Simulation summary

compound, symmetry, system, theory, remark, result, experimental value
HfZr2TiSe8, "Pmm2, no. 25", -, rSCAN, doubtful: it includes the strain energy of another functional's geometry, ΔEf -1.08 eV atom⁻¹, -
FePtCo6, P4/mmm, -, PBEsol, -, cell volume per atom 11.2 Å^3/atom, -
chalcopyrite silver gallium selenide, -, -, HSE06@PBE, -, calculated bandgap 1.27 eV, band gap 1.79 eV
TaWN2, "Imm2, no. 44", +4.5% shear strain between [100] and [001], PBE, -, electronic density of states near the Fermi level (within about 0.2 eV) 0.356 states/eV per atom; average vF 5.327 10⁵ m/s; strain energy Es 15.19 meV atom⁻¹; σ_shear 10.05 GPa, -
Mn2Rh3Au3, "P-4m2, no. 115", -, MACE-MPA-0 (machine-learned potential), -, cell volume per atom 15.6 Å^3/atom, -
Sn3SiC2, P3m1, on the lattice of Ge3SiC2, rVV10, -, calculated bandgap 0.00 eV, -
Fe2Cu2InAl, "P-6m2, no. 187", at 2.5 GPa, PBE, -, electronic density of states at the Fermi level N(EF) 0.999 states/eV per atom; spin polarization near the Fermi level -65.04 %; largest single-site spin moment (m_max) 2.347 μ_B, -
WMoS2Se2, -, "two-dimensional structure, +3.2% uniaxial strain along a shortest lattice vector, other dimensions held", PBE, -, ionization potential 5.50 eV, -